First-principles data

Calculations on WSnPt2S8 [C2/m] with r²SCAN yield a mean bond length between the W site and its 6 nearest neighbours of 2.416 Å.
Calculations on C3H5ClN2S [P2_1/c, monoclinic] with PBE0 yield a calculated bandgap energy of 6.18 eV.
Calculations on Mg3Hg2S3Te2 [I-4m2, tetragonal] with vdW-DF3-opt1 yield a calculated minimum vertical band gap of 0.378 eV.
With r2SCAN-L, we obtain for SiGe7 [Cm, monoclinic] a calculated bandgap energy of 0.17 eV.
Calculations on cadmium germanium diarsenide [P-4m2, tetragonal] with rMGGAC yield a calculated bandgap energy of 0.00 eV. Experiment gives CdGeAs2 (I-42d) a band gap of 0.57 eV.
Calculations on In2Ga2AlSb5 [C222_1, orthorhombic] ((001) in-plane biaxial strain of -0.5%) with GGA-PBEsol yield a strain-induced change in total energy of 0.388 meV per atom and an average in-plane normal stress (+ tensile, − compressive) of -0.366 GPa.
With GGA-PBEsol, we obtain for AgSnBi [P-43m, cubic] a near-Fermi-level density of states (DOS, window half-width ≈ 0.4 eV) of 0.505 states/eV per atom.
Calculations on Pb3SnS2Se2 [Pmm2] with r²SCAN yield a ΔHf of -0.60 eV atom⁻¹.
Calculations on LaPtCuIn2 [P4/nmm, tetragonal] with GGA-PBEsol yield a ΔHf of -0.54 eV atom⁻¹.
Calculations on Ta2IrAl3 [P6_3/mmc, hexagonal] with HSEsol yield a near-Fermi-level density of states (DOS, window half-width ≈ 0.4 eV) of 0.391 states/eV per atom.
With r²SCAN, we obtain for ZrPo [P6_3/mmc, hexagonal] (ε_[1-100] = +1%, uniaxial) (remark: without LO-TO splitting) a highest Γ-point phonon frequency of 166 cm-1.
Calculations on AISe [P4_2/m, tetragonal] with HSE yield an electron effective mass m* of 0.42 mₑ.